First-principles data

We ran r²SCAN on a neutral carbon monovacancy (V(C)) (next to 3 Hf and 3 Ta) in triclinic hafnium tantalum carbide (Hf5Ta2C7) (P-1, no. 2) (28-site supercell) and found that its electronic density of states near the Fermi level (within about 0.4 eV) is 0.205 states/eV per atom.
When the (0 1 0) facet of monoclinic LiSeAsS (Cm, no. 8) (10.6 Å thick film) is calculated with HSE, the calculated E_g (direct) is 1.564 eV.
We ran r²SCAN on rhombohedral potassium gold selenide (K3AuSe2) (R-3c, no. 167) and found that its cell parameter a is 8.922 Å and its c is 18.21 Å. In experiments on it, a = 8.903, c = 18.09 Å (diffraction).
We ran r²SCAN on a neutral Au vacancy in PdAu (Pmma) (32-atom cell, Au-rich) and found that its E_form is 1.5 eV.
When the (0 0 1) facet of monoclinic Li4SeO5 (C2/c, no. 15) (3.9 Å thick film) is calculated with HSE, the avg. NN distance r_NN is 1.780 Å, the film thickness (nucleus to nucleus) is 2.628 Å and the smallest interatomic separation is 1.689 Å.
When tetragonal ordered NbMo0.5W1.5CrN2 (I4mm, no. 107) is calculated with SCAN+rVV10, the magnetic moment per atom is 0.3 Bohr magnetons per atom.
When a neutral cobalt monovacancy (V(Co)) in monoclinic Ti4CoBi2 intermetallic (C2/c, no. 15) (28-atom supercell, referenced to the pure elements) is calculated with GGA-PBEsol (remark: doubtful: it relaxed to a cell whose proportions differ from the given one's by over 8%), the E_form is 3.2 eV.
We ran r²SCAN on zinc on the indium site (Zn(In)) in tetragonal ordered In0.2Al0.8P0.4As0.6 (I-4m2, no. 119) (1-in-5 replacement) and found that its cell parameter a is 3.986 Å, its c is 28.54 Å, its mean distance between the dopant and its 4 nearest neighbours is 2.447 Å and its atomic volume change ΔΩ/Ω_0 is -0.967 %.
We ran GGA-PBEsol on the (1 0 0) facet of orthorhombic iridium germanide (IrGe) (Pnma, no. 62) (13.9 Å thick film) and found that its electronic density of states near the Fermi level (within about 0.2 eV) is 0.564 states/eV per atom.
When silver on the iron site (Ag(Fe)) in tetragonal FeIn2Se4 (iron indium selenide) (I-42m, no. 121) (1-in-5 replacement) is calculated with GGA-PBEsol, the substitution energy E_sub is -0.3 eV.
When tetragonal SrMgZnGa2 intermetallic (I-4m2, no. 119) is calculated with r²SCAN+D3(BJ)-ATM, the volume is 22 Å³ per atom.
We ran GGA-PBEsol on tetragonal Tl2VCl5F (I4mm, no. 107) and found that its volume is 24 Å³ per atom.
When a neutral gallium-on-aluminum antisite (Ga(Al)) (site 3 of 4) in trigonal Ga2Al4AsSb5 (P3m1, no. 156) (36-site supercell) is calculated with HSE, the calculated largest eigenvalue gap in the neighborhood of the Fermi level is 0.680 eV and the calculated energy gap between occupied and unoccupied states is 0.680 eV.
We ran GGA-PBEsol on monoclinic ordered CaBiO2I0.75Br0.25 (Cm, no. 8) and found that its density is 6.366 g/cm3, its avg. NN distance r_NN is 2.492 Å, its cell parameter a is 11.37 Å, its b lattice parameter is 11.25 Å, its c is 7.056 Å and its lattice angle β of the conventional cell is 113.7 °.
When Mo substituting for Cr in CrNi7 (P4/mmm) (1 in 4) is calculated with r²SCAN (remark: doubtful: it includes the strain energy of another functional's geometry), the substitution energy E_sub is -0.4 eV.
When a neutral S vacancy (site 2 of 3) in a sheet of Sb2S3 (30-atom cell) is calculated with r²SCAN, the ionization energy is 5.0 eV.